DFT results

* AlGa<sub>2</sub>NP<sub>2</sub> [I-4m2, tetragonal], -1.5% [001] uniaxial strain: MS-PBEl ΔE vs. the undeformed cell 1.300 meV/atom, σ (uniaxial, tension positive) -1.827 GPa
* TaFeRh2 [P4/mmm]: MACE-MPA-0 (machine-learned potential) (remark: without LO-TO splitting) highest Γ-point phonon frequency 207 cm^-1
* Ag<sub>2</sub>Cs<sub>2</sub>S<sub>4</sub>Ti [C222, orthorhombic]: PET-MAD-S 1.6 (machine-learned potential) ΔE<sub>f</sub> -1.21 eV per atom
* Al<sub>3</sub>Co<sub>5</sub> [Im-3m, cubic]: PBEsol net spin moment 0.50 Bohr magnetons per atom
* Au2CrO2 [P-3m1], on the lattice of Ag2CrO2: PBEsol (remark: doubtful) density of states within about 0.2 eV of the Fermi energy 0.465 states/eV per atom
* CuGa3As2Se2 [P-4m2]: r2SCAN+D4 ΔE<sub>f</sub> -0.50 eV per atom
* Au<sub>2</sub>Li<sub>2</sub>S<sub>4</sub>Ti [I-42m, tetragonal]: PET-OMAD-S+D3(BJ) (machine-learned potential) V/N 18.1 Å³ per atom
* BiCs<sub>2</sub>LaS<sub>4</sub> [P2/m, monoclinic]: PBEsol (remark: without LO-TO splitting) highest Γ-point phonon frequency 252 cm^-1
* Au<sub>3</sub>Zr [P6<sub>3</sub>/mmc, hexagonal]: PBEsol density of states within about 0.2 eV of the Fermi energy 0.664 states/eV per atom
* NiPt<sub>2</sub> [I4/mmm, tetragonal]: PBEsol ΔE<sub>f</sub> -0.06 eV per atom
* CsPb2F5 [I4/mmm], -1.6% uniaxial strain along [100]: DD-r2SCANH computed band-gap energy 6.41 eV
* S<sub>4</sub>Se<sub>2</sub>Ti<sub>2</sub>Zr [P3m1, trigonal], -0.5% (0001) biaxial strain: r2SCAN+D3(BJ) density of states within about 0.2 eV of the Fermi energy 0.117 states/eV per atom, ΔE vs. the undeformed cell 0.572 meV/atom, average in-plane normal stress (+ tensile, − compressive) -0.785 GPa
* AgAuLi<sub>6</sub>O<sub>2</sub> [P-6m2, hexagonal]: PBEsol elastic constant C<sub>11</sub> 36.24 GPa, elastic constant C<sub>12</sub> 21.71 GPa, elastic constant C<sub>13</sub> -0.82 GPa, elastic constant C<sub>33</sub> 119.8 GPa, elastic constant C<sub>44</sub> -4.84 GPa
* Al<sub>4</sub>RuSc<sub>5</sub> [P4/mmm, tetragonal]: r2SCAN+D3(BJ) V/N 18.2 Å³ per atom
* AgCu<sub>2</sub>Mo [P4/mmm, tetragonal]: HISS+SOC computed band-gap energy 0.00 eV
* InSbS3 [C2/m]: r2SCAN+D3(BJ) electron effective mass m* 0.46 m_e
* B11 TiAg [P4/nmm], +2.4% uniaxial strain along [110], other dimensions held: HISS wavenumber of the lowest-lying optical phonon at the Brillouin zone centre (negative if imaginary) 84.99 cm^-1
* CeMnSi [P4/nmm, tetragonal]: r2SCAN density of states within about 0.4 eV of the Fermi energy 1.679 states/eV per atom
* As<sub>3</sub>CsMgZn<sub>3</sub> [Pmm2, orthorhombic], using the CsCdZn<sub>3</sub>As<sub>3</sub> cell parameters: r2SCAN0 computed band-gap energy 1.91 eV
* AlGaO3 [Cmc21]: SevenNet-l3i5+D3(BJ) (machine-learned potential) highest Γ-point phonon frequency of the simulation cell 764.6 cm^-1
* As<sub>2</sub>Be<sub>2</sub>Sr [P-3m1, trigonal]: HSE12 electron effective mass m* 0.37 m_e
* Ca<sub>4</sub>OTe<sub>3</sub> [Pm-3m, cubic]: HSE06 computed band-gap energy 2.39 eV
* zinc metasilicate (ZnSiO<sub>3</sub>) [Amm2, orthorhombic]: r2SCAN (remark: without LO-TO splitting) highest Γ-point phonon frequency 1003 cm^-1
* trigonal BaSi2 [P-3m1], -1.6% uniaxial strain along [11-20]: PBEsol V/N 24.3 Å³ per atom [lab value: unstrained BaSi2 (P-3m1): volume 25.20 Å³/atom (diffraction)]